Calculated properties

Formula & Symmetry & Case & experiment & Method & Remark & Result \\
\hline
RuN2 & Pnnm & - & - & hybrid DFT (HSE06) & without LO-TO splitting & top optical phonon 1069 cm-1 \\
cesium iridium telluride (CsIrTe$_2$) & P$\bar{3}$m1 & - & - & hybrid DFT (HSE06) & - & lowest optical phonon at the zone centre (negative if imaginary) 49.56 cm⁻¹ \\
Sn$_2$PtS$_5$Se & P3m1 & - & - & rVV10 & - & lowest optical phonon at the zone centre (negative if imaginary) 25.07 cm⁻¹ \\
RbLiTeF6 & P312 & - & - & DFT (r2SCAN) & - & energy of formation -2.58 eV/atom \\
ordered Hf$_{0.25}$Zr$_{0.75}$P & Pm$\bar{3}$m & - & - & DFT-PBEsol & - & density of states within about 0.2 eV of the Fermi level 0.406 states/eV per atom \\
Nb-Mo compound NbMo$_7$ & I4/mmm & - & - & DFT-PBEsol & - & density of states within about 0.2 eV of the Fermi level 0.584 states/eV per atom; shear modulus (Hill average) 120.3 GPa; Young's modulus (Hill average) 313.7 GPa; elastic constant C11 419.8 GPa; elastic constant C12 217.8 GPa; elastic constant C13 163.1 GPa \\
V2Co3Ni & Cmmm & at 2.5 GPa & - & DFT (r2SCAN) & - & volume 10.8 Å³/atom \\
Ta$_2$TiSi$_2$C$_5$ & P3m1 & -4.5% biaxial strain in the (11-20) plane & - & PET-OMAD-S (machine-learned potential) & - & volume 11.7 Å³/atom \\
HgAl2 & Fm-3m & - & - & OFR2 & - & volume 20.1 Å³/atom \\
ordered In$_{0.5}$Ga$_{0.5}$S & C2 & - & - & DFT-PBEsol & - & mean electronic relative permittivity 8.173; long-wavelength refractive index (mean over directions) 2.859 \\
Nb-Co-Ni-Al compound NbCoNiAl & F$\bar{4}$3m & at 4.5 GPa & - & DFT (r2SCAN) & - & volume 12.9 Å³/atom \\
As$_3$P & P$\bar{1}$ & - & - & rVV10 & doubtful: the gap is so narrow that the bands may be crossed or inverted & calculated band gap 0.03 eV \\
Mo-Ir-Ni compound Mo$_2$IrNi & Pmmm & - & - & DFT (r2SCAN) & - & density of states within about 0.4 eV of the Fermi level 0.726 states/eV per atom \\
lanthanum rhodium nickel boride (LaRh$_2$NiB) & P4/mmm & - & - & TM & - & volume 14.6 Å³/atom \\
Sn2PbSi & P3m1 & - & - & BEEF-vdW & - & density of states within about 0.2 eV of the Fermi level 0.236 states/eV per atom \\
Zr-Cu-Ga compound Zr$_3$CuGa$_5$ & P$\bar{6}$2m & - & - & LAK & - & density of states within about 0.2 eV of the Fermi level 0.602 states/eV per atom \\
magnesium selenide (MgSe) & R3m & +2% uniaxial strain along [1-100] & - & PET-MAD-S 1.6 (machine-learned potential) & - & energy relative to the unstrained cell 1.538 meV/atom; uniaxial stress, positive in tension 0.959 GPa \\
Ba-Pd-Cd-Ga compound BaPdCdGa & R3m & - & - & r2SCAN+SOC & - & volume 26.5 Å³/atom \\
Ni2CuIn & I-4m2 & - & - & PET-OMat-S (machine-learned potential) & - & shear modulus (Hill average) 38.26 GPa; Young's modulus (Hill average) 105.2 GPa; elastic constant C11 170.4 GPa; elastic constant C12 116.7 GPa; elastic constant C13 130.5 GPa; elastic constant C33 160.0 GPa \\
Mg$_2$Zn$_2$S$_3$Te & Cmmm & - & - & PBEsol+D3(BJ) & - & energy of formation -0.93 eV/atom \\
Hf-Zr-In compound HfZrIn & I4mm & - & - & hybrid DFT (HSE06) & - & density of states within about 0.2 eV of the Fermi level 0.808 states/eV per atom; mean Fermi velocity 3.909 10⁵ m/s \\
W-Ru-Cu compound W$_2$Ru$_3$Cu$_3$ & Amm2 & - & - & DFT (LDA) & - & density of states within about 0.2 eV of the Fermi level 0.665 states/eV per atom \\
SrBrI & C2/m & - & SrBrI (Pnma): optical gap 5.7 eV (78 K) & hybrid DFT (HSE06) & - & calculated band gap 5.08 eV \\
Y$_4$Cu$_4$O$_4$SSe$_3$ & P4mm & - & - & DFT (r2SCAN) & - & mean electron mass 0.30 m_e \\
Mg$_2$GeZnO$_4$ & Pmm2 & - & - & SG4 & - & hole mass (harmonic mean over directions) 0.783 m_e \\
ordered In$_{0.5}$Al$_{0.5}$P & P$\bar{4}$m2 & +2% biaxial strain in the (001) plane & - & DFT (r2SCAN) & - & volume 23.3 Å³/atom \\
Y-Ir-Pd compound Y$_4$Ir$_3$Pd & P4/mmm & - & - & PBEsol+SOC & - & density of states within about 0.2 eV of the Fermi level 0.503 states/eV per atom \\
MgScNO & Pmma & - & - & SCAN & doubtful: it includes the strain energy of another functional's geometry & energy of formation -2.49 eV/atom \\
Mg-Sc-Ni compound Mg$_2$Sc$_2$Ni & I4/mmm & +2% biaxial strain in the (001) plane & - & DFT (LDA) & - & density of states within about 0.2 eV of the Fermi level 0.550 states/eV per atom; energy relative to the unstrained cell 5.014 meV/atom; mean in-plane stress, positive in tension 2.318 GPa \\
La-Lu-Ni-Cu compound LaLuNi$_6$Cu$_4$ & P6/mmm & - & - & PBEsol+DMFT & - & largest lasting moment of a d shell in the paramagnet 0.126 μB; largest instantaneous moment of a d shell 1.002 μB; mass enhancement of the quasiparticles 1.525 \\
CsClF$_2$ & C2/m & - & - & PET-MAD-S 1.6+D3(BJ) (machine-learned potential) & - & shear modulus (Hill average) 5.25 GPa; Young's modulus (Hill average) 13.97 GPa; Poisson's ratio (Hill average) 0.330; longitudinal speed of sound in a polycrystal 2.584 km/s; transverse speed of sound in a polycrystal 1.300 km/s; elastic Debye temperature 143.7 K \\
Ba2AlTaO6 & Fm-3m & - & - & evGW@r2SCAN & - & calculated band gap 6.10 eV \\